DFT results

C1 O8 Si3 (C2/m) | PBE | calculated smallest direct gap: 3.102 eV
ordered Mn3Al0.5Ga0.5C (Fm-3m), ε_[111] = -0.8%, uniaxial | PBE | spin polarization around the Fermi energy: -38.31 % | maximum atom-resolved spin moment: 1.332 μ_B | energy difference ΔE with respect to the unstrained lattice: 0.638 meV atom⁻¹ | applied uniaxial stress (σ > 0 for tension): -2.176 GPa
Mg6 S5 Se1 (P3m1), (10-10)-plane biaxial strain: -1% | LDA | hole eff. mass (directional harmonic avg.): 0.649 m₀
Li2Pt4BiAsO8 (P4mm) | PBE | V/N: 13 Å3/atom
ordered Ga0.5Al0.5P (P3m1), ε_[0001] = +3%, uniaxial | LDA (remark: without LO-TO splitting) | maximum zone-center phonon frequency (no LO-TO splitting): 434 cm⁻¹
Au (Fm-3m) | PBEsol | average DOS within approximately ±0.2 eV of the Fermi level: 0.283 states/eV per atom | mean Fermi speed: 13.40 10⁵ m/s | modulus of rigidity (Hill average): 24.47 GPa | aggregate Young's modulus Y (VRH): 70.16 GPa | elastic constant C11: 194.0 GPa | elastic constant C12: 166.9 GPa; vs experimental value: shear modulus = 28.5 GPa (polycrystal, hard drawn), Young's modulus = 74.5 GPa (electrodeposit), C11 = 192.44 GPa (single crystal, 296.5 K), C12 = 157 GPa (single crystal, 298 K, adiabatic)
ordered Hf0.5Ti0.5O2 (I-4m2) | LDA (remark: without LO-TO splitting) | maximum zone-center phonon frequency (no LO-TO splitting): 704 cm⁻¹
MnRhB2P2 (Pm) | PET-OMat-S (machine-learned potential) (remark: without LO-TO splitting) | maximum zone-center phonon frequency (no LO-TO splitting): 648 cm⁻¹
SnSi3Ge4 (I-42m) | LDA | calculated band gap: 0.4 eV
WReSe3Te (P3m1) | r2SCAN+rVV10 | average DOS within approximately ±0.2 eV of the Fermi level: 0.460 states/eV per atom
TiNbGe2 (Cmmm) | PBEsol | average DOS within approximately ±0.2 eV of the Fermi level: 0.533 states/eV per atom | mean Fermi speed: 4.084 10⁵ m/s
CdSn2ZnO4 (Imm2), at 3 GPa | r2SCAN+D3(BJ) | lattice parameter along the a axis: 5.389 Å | unit-cell parameter b: 5.571 Å | c-axis lattice parameter: 8.130 Å | volumetric mass density: 6.521 g cm⁻³ | average nearest-neighbor distance: 2.079 Å | smallest first-neighbour distance of zinc: 2.010 Å
rock-salt CdS | PBEsol+D3(BJ) (remark: doubtful: it includes the strain energy of another functional's geometry) | E − E_WZ: -0.55 meV atom⁻¹
B2 N1 P1 (R3m), (0001)-plane biaxial strain: -1% | PET-MAD-S 1.6 (machine-learned potential) | energy difference ΔE with respect to the unstrained lattice: 2.748 meV atom⁻¹ | average in-plane normal stress (+ tensile, − compressive): -5.049 GPa
beta-AlNi | EAM (force field) | compression modulus: 100 GPa; vs experimental value: bulk modulus = 166 GPa
Br1 Co2 N1 (P3m1) | PBE (remark: doubtful) | heat of formation: 0.2 eV per atom
C2 Nb1 Zr1 (P-6m2) | PBE (remark: without LO-TO splitting) | maximum zone-center phonon frequency (no LO-TO splitting): 638 cm⁻¹
Y2GaVO7 (Cm), -1.5% uniaxial strain along [010] | PBEsol | V/N: 14 Å3/atom
Fe1 La1 O3 (R3m) | PET-OMat-S (machine-learned potential) | V/N: 13 Å3/atom; vs experimental value: Fe1 La1 O3 (Pnma): volume = 12.11 Å³/atom (diffraction)
alpha-CsPbCl3, (001)-plane biaxial strain: +0.8% | PBE | volumetric mass density: 3.897 g cm⁻³ | average nearest-neighbor distance: 3.108 Å | smallest first-neighbour distance of cesium: 4.060 Å | longest Cs bond length in the first coordination shell: 4.081 Å | strain perpendicular to the (001) plane: -0.256 %; vs experimental value: unstrained CsPbCl3 (cubic perovskite, Pm-3m): density = 4.168 g/cm³ (323 K, X-ray density)
Mg4 O8 Sn1 Zr1 (P2/m) | MACE-MPA-0+D3(BJ) (machine-learned potential) (remark: without LO-TO splitting) | maximum zone-center phonon frequency (no LO-TO splitting): 682 cm⁻¹
Bi1 In1 Te1 (P3m1), cell parameters taken from InBiSe | PBEsol | average DOS within approximately ±0.4 eV of the Fermi level: 0.509 states/eV per atom
MoS2, sheet, +1.2% biaxial strain in its plane | PBEsol | average nearest-neighbor distance: 2.399 Å | vertical distance between the top and bottom atoms: 3.092 Å | smallest first-neighbour distance of sulfur: 2.399 Å | longest S bond length in the first coordination shell: 2.399 Å
Ti5Al2C3 (R-3m), -0.5% uniaxial strain along [0001] | PBE | average DOS within approximately ±0.2 eV of the Fermi level: 0.316 states/eV per atom | energy difference ΔE with respect to the unstrained lattice: 0.263 meV atom⁻¹ | applied uniaxial stress (σ > 0 for tension): -1.333 GPa
ordered Ga0.5Al0.5N (P3m1) | PBE | calculated band gap: 2.7 eV
Ga1 P4 Sb3 (Cm), cell parameters taken from In3GaP4 | PBE | calculated band gap: 0.0 eV
PrNiO3 perovskite (Pnma) | PBE+U | lattice parameter along the a axis: 5.483 Å | unit-cell parameter b: 7.760 Å | c-axis lattice parameter: 5.479 Å; vs experimental value: a = 5.376, b = 7.616, c = 5.412 Å (diffraction, on the paper's own axes)
ordered TiSe0.5Te1.5 (P21/m) | optB88-vdW | calculated band gap: 0.0 eV
Co1 Cu1 (R-3m), ε_[11-20] = -0.75%, uniaxial | LDA | average DOS within approximately ±0.2 eV of the Fermi level: 1.061 states/eV per atom | mean Fermi speed: 3.256 10⁵ m/s | spin polarization around the Fermi energy: -65.46 % | maximum atom-resolved spin moment: 1.550 μ_B
Au1 Li1 Sn1 Zn1 (F-43m), under 6 GPa pressure | LDA | average DOS within approximately ±0.2 eV of the Fermi level: 0.203 states/eV per atom | mean Fermi speed: 11.07 10⁵ m/s
KY2AgO4 (C2/m), -2.4% biaxial strain in the (010) plane, other dimensions held | PBEsol | calculated smallest direct gap: 2.601 eV
ordered HgS0.6Te0.4 (I-4m2) | r2SCAN (remark: doubtful: it includes the strain energy of another functional's geometry) | heat of formation: -0.2 eV per atom